Calculated properties

## LiCaRuGa3 (R3m, No. 160)
r2SCAN results
length of lattice vector a: 5.444 Å
unit-cell edge length c: 12.29 Å
theoretical density: 5.644 g/cc
mean nearest-neighbour (NN) spacing: 2.701 Å
distance from calcium to the closest atom in its first coordination shell: 3.040 Å
longest Ca bond length in the first coordination shell: 3.263 Å

## Cu2CdSnSTe3 (Cm, No. 8), P = 1 GPa
r2SCAN results
length of lattice vector a: 8.540 Å
b-axis length: 8.563 Å
unit-cell edge length c: 7.297 Å
theoretical density: 5.886 g/cc
mean nearest-neighbour (NN) spacing: 2.455 Å
distance from copper to the closest atom in its first coordination shell: 2.275 Å

## GaSnSe3 (P-31m, No. 162)
r2SCAN+D3(BJ) results
length of lattice vector a: 6.602 Å
unit-cell edge length c: 6.851 Å
theoretical density: 5.463 g/cc
mean nearest-neighbour (NN) spacing: 2.570 Å
distance from selenium to the closest atom in its first coordination shell: 2.550 Å
longest Se bond length in the first coordination shell: 2.649 Å

## VInF3 (Pm-3m, No. 221), (111) plane strained biaxially by -2%
HSE06 results
length of lattice vector a: 4.186 Å
theoretical density: 5.048 g/cc
mean nearest-neighbour (NN) spacing: 2.258 Å
distance from fluorine to the closest atom in its first coordination shell: 2.093 Å
longest F bond length in the first coordination shell: 2.093 Å
strain perpendicular to the (111) plane: 2.445 %

## barium disulfide (BaS2) (Immm, No. 71), (010) plane strained biaxially by +3.6%
HSE06 results
length of lattice vector a: 5.585 Å
b-axis length: 5.463 Å
unit-cell edge length c: 6.263 Å
theoretical density: 3.501 g/cc
mean nearest-neighbour (NN) spacing: 2.474 Å
distance from sulfur to the closest atom in its first coordination shell: 2.089 Å
experiment: unstrained BaS2 (YbS2 type, C2/c): density = 3.84 g/cm³ (single crystal, X-ray density, X-ray diffraction)

## CsK2InCl6 (R3), +2% biaxial strain in the (0001) plane
r2SCAN results
length of lattice vector a: 7.872 Å
unit-cell edge length c: 19.59 Å
theoretical density: 2.551 g/cc
mean nearest-neighbour (NN) spacing: 2.747 Å
distance from potassium to the closest atom in its first coordination shell: 3.094 Å
longest K bond length in the first coordination shell: 3.364 Å

## Al2BP2As (I-4m2), -0.8% biaxial strain in the (001) plane
r2SCAN results
length of lattice vector a: 3.625 Å
unit-cell edge length c: 16.33 Å
theoretical density: 3.120 g/cc
mean nearest-neighbour (NN) spacing: 2.228 Å
distance from aluminum to the closest atom in its first coordination shell: 2.332 Å
longest Al bond length in the first coordination shell: 2.376 Å

## CsRb2At3 (P-3m1, No. 164)
HSE06 results
length of lattice vector a: 5.472 Å
unit-cell edge length c: 13.44 Å
theoretical density: 4.450 g/cc
mean nearest-neighbour (NN) spacing: 3.851 Å
Rb–neighbour distance averaged over the 6 closest atoms: 3.829 Å

## MgHg4Se4Te (I-4m2), +2.4% biaxial strain in the (001) plane
r2SCAN results
length of lattice vector a: 4.529 Å
unit-cell edge length c: 29.51 Å
theoretical density: 6.969 g/cc
mean nearest-neighbour (NN) spacing: 2.683 Å
distance from selenium to the closest atom in its first coordination shell: 2.602 Å
longest Se bond length in the first coordination shell: 2.705 Å

## Al5P4Sb (I-4), -3% biaxial strain in the (001) plane
r2SCAN results
length of lattice vector a: 8.592 Å
unit-cell edge length c: 5.767 Å
theoretical density: 2.969 g/cc
mean nearest-neighbour (NN) spacing: 2.373 Å
distance from antimony to the closest atom in its first coordination shell: 2.598 Å
longest Sb bond length in the first coordination shell: 2.598 Å

## SrMg2N2 (P-3m1, No. 164)
r2SCAN results
length of lattice vector a: 3.610 Å
unit-cell edge length c: 6.348 Å
theoretical density: 3.807 g/cc
mean nearest-neighbour (NN) spacing: 2.276 Å
Sr–neighbour distance averaged over the 6 closest atoms: 2.744 Å
experiment: a = 3.622, c = 6.359 Å

## InSbSSe2 (P3m1, No. 156)
r2SCAN+D3(BJ) results
length of lattice vector a: 3.944 Å
unit-cell edge length c: 9.405 Å
theoretical density: 5.591 g/cc
mean nearest-neighbour (NN) spacing: 2.726 Å